DFT results

When GeO2 (Ima2) is calculated with HSE06 hybrid DFT, the calculated min. direct gap is 5.841 eV. Experiment gives GeO2 (rutile, P42/mnm) a band gap of 4.68 eV (10 K, optical absorption). We ran vdW-DF-cx on Ge2As2Te5 (P-3m1) (-0.75% uniaxial strain along [11-20]) and found that its calculated min. direct gap is 0.323 eV.